First-principles data

We ran PBEsol on a vanadium dopant on a Ta site (3-fold site) in Nb2Ta2C3 (R3m) (on 1 of 8 sublattice sites) and found that its DOS within ~0.4 eV of E_F is 0.384 states/eV per atom. We ran r2SCAN+D3(BJ) on the (10-10) Al3Ba3SiGe2 surface (R32) (slab thickness = 4.4 Å) (remark: doubtful: it includes the strain energy of another functional's geometry) and found that its surface energy is 0.8 J/m^2. We ran r2SCAN+rVV10 on a sheet of ZrSSe (R3m) (2 layers) (remark: doubtful) and found that its electron affinity is 5.6 eV. We ran LDA on a (110) film of CsCl (about 8 Å thick, with Tl for the outermost Cs) and found that its electron affinity is 4.2 eV. We ran PBEsol on NbTaTiC3 (I4mm) and found that its bulk modulus K is 311 GPa. When NaLi3Sb2Nb2O12 (R3) is calculated with PBE0 (remark: doubtful: it includes the strain energy of another functional's geometry), the formation energy referenced to the R3 phases of Li2SbNbO6 and Na2SbNbO6 is 19.22 meV atom⁻¹. We ran PW91 on neutral antisite S on the Sn sublattice (next to 5 S and 1 Te) in Sn4S7Te (R3m) (24-atom supercell, referenced to the pure elements) (remark: doubtful: it includes the strain energy of another functional's geometry) and found that its energy of formation is 2.0 eV. We ran r2SCAN+rVV10+SOC on the (111) surface of fluorite-type SrCl2 (Fm-3m) (8.0 Å film) and found that its VBM depth below vacuum is 7.6 eV. When the (0 0 1) MnP-type PtGe surface (slab thickness = 12.3 Å) is calculated with LDA (remark: doubtful), the DOS within ~0.2 eV of E_F is 0.374 states/eV per atom. When the (101) surface of RuNi (P4/mmm) (8.5 Å film) is calculated with BLYP, the DOS within ~0.2 eV of E_F is 1.486 states/eV per atom. We ran PET-OMat-S (machine-learned potential) on the (11-20) NbTaC2 surface (P-6m2) (slab thickness = 9.3 Å) and found that its surface energy is 1.9 J/m^2. We ran PBE on NbTaHf2C4 (C2/m) and found that its cell length a is 10.72 Å, its length of lattice vector b is 3.220 Å, its lattice parameter c is 5.580 Å, its calculated density is 11.89 g/cm3, its mean nearest-neighbour (NN) spacing is 2.263 Å and its angle β between the conventional lattice vectors a and c is 100.0 degrees. We ran LDA on a P dopant on a Si site (site 6 of 7) in GeSi7 (R3m) (on 1 of 28 sublattice sites) (remark: doubtful: it includes the strain energy of another functional's geometry) and found that its ΔE_sub is 0.1 eV. When a Ta dopant on a Ti site in NiTiSi2 (Pmmm) (+1.5% equibiaxial strain parallel to (010), a {110} plane of the underlying tetragonal lattice, Ta doping level 12.5%) is calculated with PBEsol, the cell length a is 3.547 Å, the length of lattice vector b is 3.705 Å, the lattice parameter c is 3.838 Å, the average distance from the impurity site to the 12 nearest atoms is 2.659 Å and the relative change in mean atomic volume is 0.392 %. We ran PBE on a neutral S-on-Fe antisite in marcasite FeS2 (Pnnm) (24-atom cell) and found that its average outward breathing displacement of the defect's nearest neighbours is 0.159 Å and its maximum host-atom displacement Δr_max is 0.184 Å. When CdLi (Fd-3m) is calculated with LDA, the cell length a is 6.474 Å, the calculated density is 5.842 g/cm3, the mean nearest-neighbour (NN) spacing is 2.803 Å and the smallest interatomic separation is 2.803 Å. In the lab, it shows a = 6.7 Å (γ cF16). We ran MACE-MPA-0 (machine-learned potential) on SnTiO4 (Cmmm) and found that its volume per atom is 12 Å3/atom. When ZnCdSe2 (P3m1) is calculated with PBE, the calculated band gap is 0.8 eV. Experiment gives ZnCdSe2 (alloy, F-43m) a band gap of 2.1 eV (experimental value quoted from Adachi's 2009 compilation). We ran PBEsol on an In dopant on an Al site in AlPtMo6 (Pm-3) (on 1 of 4 sublattice sites) and found that its cell length a is 4.952 Å, its average distance from the impurity site to the 12 nearest atoms is 2.808 Å and its relative change in mean atomic volume is 0.993 %. We ran LDA on a two-dimensional structure of MoSeTe (R3m) (2 layers thick) and found that its energy of cleavage is 0.3 J/m^2. When a (100) film of PtZnAl4 (about 9 Å thick, with Tl for the outermost Al) is calculated with LDA, the DOS within ~0.2 eV of E_F is 0.458 states/eV per atom. We ran PBEsol on a neutral missing Pt atom in MnP-type PtSi (platinum-rich, 32 atoms/cell) and found that its energy of formation is 1.9 eV. When a neutral missing N atom in spinel Si3N4 (supercell of 28 atoms) is calculated with revPBE (remark: doubtful), the calculated largest gap near E_F is 1.268 eV. In the lab, undoped Si3N4 (Fd-3m) shows a band gap of 5.05 eV. We ran LDA on the (0 0 1) Cu3Ni2 surface (C2/m) (slab thickness = 3.9 Å) and found that its E_vac − E_F is 5.0 eV.